Simulation summary

| formula | space group | case | method | V/N [Å3/atom] | experiment |
|---|---|---|---|---|---|
| MoAgCl6 | R-3, rhombohedral | uniaxial strain ε = +2% along [1-100] | PBEsol | 22.9 | - |
| HfWSi2C4 | P3m1, trigonal | P3m1 atomic arrangement with 10% mixed pairs | PBEsol | 12.2 | - |
| HfSn2S5Se | Cm | - | r²SCAN+rVV10 | 23.5 | - |
| Au3AgSn3 | Cm, monoclinic | -0.5% biaxial strain parallel to (100) | r2SCAN | 22.1 | - |
| HgS | R3m | - | r²SCAN+rVV10 | 25.6 | HgS (F-43m): volume 25.05 Å³/atom (diffraction) |
| Sn3GeTe4 | P2/c, monoclinic | uniaxial strain ε = +3% along [001] | PBEsol | 29.8 | - |
| LaPdZn | Pnma, orthorhombic | - | HSE06 | 21.9 | - |
| NbMo | Pm-3m, cubic | uniaxial strain ε = -1% along [110] | PBEsol | 16.2 | - |